First-principles data

With revPBE+D3, we obtain for monoclinic NbSe3 [P2_1/m] an isotropic shear modulus of 37.3 GPa, an isotropic Young's modulus of 93.6 GPa, an isotropic Poisson's ratio of 0.254, an elastic constant C11 of 92.4 GPa, an elastic constant C12 of 28.7 GPa and an elastic constant C13 of 41.1 GPa. As measured, NbSe3 (P21/m) has a Young's modulus of 250 GPa (298 K, along chain axis, vibrating reed).
With PBE0, we obtain for orthorhombic CaTaO2N [Pmc2_1] (r2SCAN-optimized structure) a calculated least direct gap of 3.45 eV. Experimentally, CaTaO2N (perovskite, Pnma) has an optical gap of 2.4 eV (powder, 298 K, diffuse reflectance onset).
Calculations on rhombohedral AsI3 [R-3] (cell and ions relaxed in r2SCAN+rVV10) with HSE06 with spin-orbit coupling yield a calculated least direct gap of 2.63 eV.
Calculations on monoclinic LiNb3O8 [P2_1/c] with BLYP yield a lattice constant a of 7.697 Å, a lattice constant b of 5.110 Å, a lattice constant c of 15.665 Å and a cell angle β of 106.40 degrees. When it is measured, a = 7.459, b = 5.034, c = 15.27 Å (crystal structure determination, on the paper's own axes).
With PBE+D3, we obtain for monoclinic KOH [P2_1/c] a lattice constant a of 5.599 Å, a lattice constant b of 3.945 Å, a lattice constant c of 7.890 Å and a cell angle β of 110.96 degrees. In the lab, it shows a = 5.947 Å (77 K, neutron powder diffraction, on the paper's own axes).
With revTPSS, we obtain for monoclinic K2SiO3 [P2_1/c] a lattice constant a of 6.303 Å, a lattice constant b of 13.015 Å, a lattice constant c of 15.794 Å and a cell angle β of 107.12 degrees.
Calculations on spinel CoCr2O4 with B3LYP yield an energy of formation of -2.3 eV/atom. Measurements on it find a formation enthalpy of -342.1 kcal/mol, or -2.119 eV/atom (298 K).
With PBEsol, we obtain for h-YInO3 an electronic permittivity of 4.49.
Calculations on Th3P4-type La3Te4 with vdW-DF-cx yield a lattice constant a of 9.558 Å. In experiments on La3Te4 (I-43d), a = 9.619 Å (diffraction).
Calculations on monoclinic NbS2Cl2 [C2/m] (cell and ions relaxed in r2SCAN+rVV10) with HSE06 with spin-orbit coupling yield a calculated band gap of 2.4 eV. Measurements on NbS2Cl2 (C2/m) find a band gap of 1.89 eV (single crystal, 298 K, indirect, optical absorption).
Calculations on alpha-Mn3O4 with revTPSS yield a lattice constant a of 5.744 Å and a lattice constant c of 9.402 Å. Measurements on it find a = 5.76, c = 9.46 Å (hausmannite).
With B3LYP, we obtain for tetragonal Ba3InS4Cl [I4/mcm] (cell and ions relaxed in r2SCAN+rVV10) a calculated least direct gap of 4.39 eV.